DFT results

DFT-HSE06 gives trigonal AlSiSb (space group P3m1) a theoretical direct gap E_g,dir of 0.601 eV.
DFT-PBEsol gives cubic CsVN2 (space group Fd-3m) a theoretical direct gap E_g,dir of 0.576 eV.
DFT-HSE06 predicts that orthorhombic AlGaS2Te (space group Pmm2) (+1.5% [100]/[001] shear strain) has a theoretical direct gap E_g,dir of 3.317 eV, a hole conductivity effective mass (directional harmonic mean) of 2.031 m_0, a total energy per atom referenced to zero strain of 0.410 meV/atom and a shearing stress of 0.340 GPa.
rev-vdW-DF2 gives triclinic arsenic(III) sulfide (space group P-1) a theoretical direct gap E_g,dir of 1.801 eV. As measured, As2S3 (phase not stated) has a smallest direct gap of 2.9 eV (single crystal, 10 K, strong direct-transition edge, optical absorption).
DFT-HSE06 predicts that tetragonal AlHfTaO6 (space group P4_2nm) has a theoretical direct gap E_g,dir of 4.404 eV.
r²SCAN+rVV10 gives HP1-silicon disulfide (+1.2% [010]/[100] shear strain) a theoretical direct gap E_g,dir of 3.777 eV.
DFT-HSE06 gives Cs2Rb2AgAuP2 (space group C2) a theoretical direct gap E_g,dir of 1.627 eV and a hole conductivity effective mass (directional harmonic mean) of 1.607 m_0.
rev-vdW-DF2+SOC gives trigonal beryllium selenide (space group P-3m1) a theoretical direct gap E_g,dir of 3.950 eV. Experimentally, BeSe (zincblende, F-43m) has a smallest direct gap of 5.5 eV (direct gap at zone centre).
LDA+SOC predicts that cubic xenon (space group Im-3m) (at a pressure of 4 GPa) has a theoretical direct gap E_g,dir of 5.505 eV. In experiments on Xe (Fm-3m) at ambient pressure, the band gap is 9.3 eV (exciton series limit in absorption and reflection).
DD-RSH-CAM gives CaGe2O5 (space group P-1) a theoretical direct gap E_g,dir of 6.363 eV.
DSH predicts that triclinic C20H16Br2 (space group P-1) has a theoretical direct gap E_g,dir of 5.734 eV.
DFT-HSE06 gives monoclinic Sr4SbPBr2 (space group P2_1/m) a theoretical direct gap E_g,dir of 1.593 eV.
DFT-r2SCAN predicts that orthorhombic Zn3Hg2S4Te (space group Imm2) ((001) biaxial strain, ε = -0.8%) (remark: doubtful: the gap is so narrow that the bands may be crossed or inverted) has a theoretical direct gap E_g,dir of 0.335 eV.
GLLB-SC predicts that MgTa2S4 (space group Imm2) (at 4 GPa) has a theoretical direct gap E_g,dir of 0.883 eV.
PBEsol0 predicts that monoclinic LaAlCl6 (space group C2) (at the lattice parameters of YAlCl6) has a theoretical direct gap E_g,dir of 6.556 eV.
r²SCAN0 gives YAgSeTe (space group R-3m) a theoretical direct gap E_g,dir of 3.623 eV.
DFT-HSE06 gives rhombohedral KLi2LaI6 (space group R3) a theoretical direct gap E_g,dir of 4.498 eV.
DFT-r2SCAN predicts that Ca2ZnWO6 (space group I4/m) (on the lattice of Sr2ZnWO6) has a theoretical direct gap E_g,dir of 3.409 eV.
DFT-PBEsol gives GeI2 (space group P63mc) (on the lattice of GeAt2) a theoretical direct gap E_g,dir of 2.003 eV. When unstrained GeI2 (P-3m1) is measured, the band gap is 2.59 eV (optical measurement).
DFT-HSE06 predicts that trigonal In2Al4As3P3 (space group P3m1) (biaxially strained by +1.5% in the (0001) plane, cell otherwise fixed) has a theoretical direct gap E_g,dir of 1.752 eV, a hole conductivity effective mass (directional harmonic mean) of 0.290 m_0, a total energy per atom referenced to zero strain of 5.702 meV/atom and a direction-averaged in-plane stress σ_ip (positive for tension) of 2.546 GPa.
DFT-r2SCAN predicts that orthorhombic Bi2SnO5 (space group Cmc2_1) has a theoretical direct gap E_g,dir of 2.413 eV.
DFT-HSE06 gives rhombohedral Li7TaO6 (space group R3) (+2.25% [0001]/[11-20] shear strain) a theoretical direct gap E_g,dir of 6.357 eV, a median optical transition energy of 11.31 eV, a total energy per atom referenced to zero strain of 1.204 meV/atom and a shearing stress of 1.876 GPa.
DFT-r2SCAN gives orthorhombic MgZnGa2Al2O8 (space group Imm2) ((001) biaxial strain, ε = -1.5%) a theoretical direct gap E_g,dir of 4.349 eV.
WC predicts that tetragonal STO (space group I4/m) ((001) biaxial strain, ε = +2%) has a theoretical direct gap E_g,dir of 3.065 eV. Experiment gives unstrained SrTiO3 (Pm-3m) a smallest direct gap of 3.85 eV (spectroscopic ellipsometry at room temperature).